DFT results

1. indium tantalum sulfide (InTaS₂) (P6̄m2, hexagonal): r2SCAN V/N 21 Å^3/atom
2. Ti2ON2 (P1): HSE06 V/N 10 Å^3/atom
3. chalcopyrite AgAlS2 (I-42d): r2SCANh V/N 21 Å^3/atom; vs experiment: volume = 20.80 Å³/atom (diffraction)
4. GdTeBr (Pmmn): r2SCAN V/N 37 Å^3/atom
5. Ag₄CdGe₂S₇ (Cc, monoclinic): r2SCAN+rVV10 V/N 22 Å^3/atom; vs experiment: volume = 22.37 Å³/atom (diffraction)
6. La₂Pt₄Al₃ intermetallic (Cmce, orthorhombic): r2SCAN V/N 19 Å^3/atom
7. plagionite (Pb₅Sb₈S₁₇): r2SCAN+rVV10 V/N 26 Å^3/atom; vs experiment: volume = 25.46 Å³/atom (diffraction)
8. β-NaFeO2-type zinc germanium nitride: r2SCAN V/N 11 Å^3/atom; vs experiment: volume = 11.40 Å³/atom (diffraction)
9. lanthanum telluride (La₂Te) (Pnma, orthorhombic): r2SCAN+rVV10 V/N 33 Å^3/atom
10. potassium zinc arsenide (KZnAs) (P6₃/mmc, hexagonal): r2SCAN+rVV10 V/N 26 Å^3/atom; vs experiment: volume = 26.43 Å³/atom (diffraction)
11. ordered HgTe₀.₂₅Se₀.₇₅ (Pmn2₁, orthorhombic): r2SCAN+rVV10 V/N 30 Å^3/atom
12. scandium iridium boride (ScIr₂B₂) (Fddd, orthorhombic): r2SCAN V/N 14 Å^3/atom
13. aluminum antimonide: r2SCAN+rVV10 V/N 29 Å^3/atom; vs experiment: volume = 28.86 Å³/atom (diffraction)
14. zirconium gallium carbide (Zr₄GaC₃) (P6₃/mmc, hexagonal): r2SCAN V/N 15 Å^3/atom
15. CuIn₃P₂Te₂ (P4̄m2, tetragonal): r2SCAN V/N 28 Å^3/atom
16. Cs4As3 (Cmcm): r2SCAN+rVV10 V/N 40 Å^3/atom